Within GFN1-xTB (tight binding), ordered W$_{0.875}$Mo$_{0.125}$ in C2/m (+0.5% biaxial strain in the (001) plane) is found to have a mean atomic volume of 17.3 A^3/atom.
Within PBE, SnSrO$_{3}$ in Imma (+1.6% uniaxial strain along [100]) is found to have a mean atomic volume of 13.9 A^3/atom. Measurements on unstrained SnSrO3 (Pnma) find a volume of 13.07 Å³/atom (diffraction).
CdPbSSe in Pmm2 was studied in PBE, where its mean atomic volume equals 27.5 A^3/atom.
Within PBEsol, Au2CuSn3 in P-3m1 (+1% uniaxial strain along [1-100]) is found to have a mean atomic volume of 21.1 A^3/atom.
Mo$_{2}$WC$_{3}$ in P-6m2 was studied in r2SCAN, where its mean atomic volume equals 10.4 A^3/atom.
Within SevenNet-l3i5 (machine-learned potential), Cs2HfS3 in P21/m (-1.5% uniaxial strain along [001]) is found to have a mean atomic volume of 30.2 A^3/atom.
Within PBEsol, SrAl2ZrO6 in P4/mmm (at 9 GPa) is found to have a mean atomic volume of 9.6 A^3/atom.
Within PBEsol, zincochromite (Cr$_{2}$ZnO$_{4}$) (+2.4% biaxial strain in the (001) plane) (remark: not the ground state) is found to have a mean atomic volume of 10.4 A^3/atom. Experimentally, unstrained Cr2ZnO4 (Fd-3m) has a volume of 10.32 Å³/atom (298 K, diffraction).
Within LDA, Al$_{2}$Ir in P4/mmm is found to have a mean atomic volume of 16.6 A^3/atom.
Within GFN1-xTB (tight binding), ordered Sn$_{0.25}$Si$_{0.25}$Ge$_{0.5}$ in Cm (-3% biaxial strain in the (100) plane) is found to have a mean atomic volume of 24.6 A^3/atom.
Within r2SCAN, GaAlInYO$_{6}$ in R3 (+1% biaxial strain in the (0001) plane) is found to have a mean atomic volume of 10.8 A^3/atom.
PdIrGeSi in Pm was studied in r2SCAN, where its mean atomic volume equals 15.2 A^3/atom.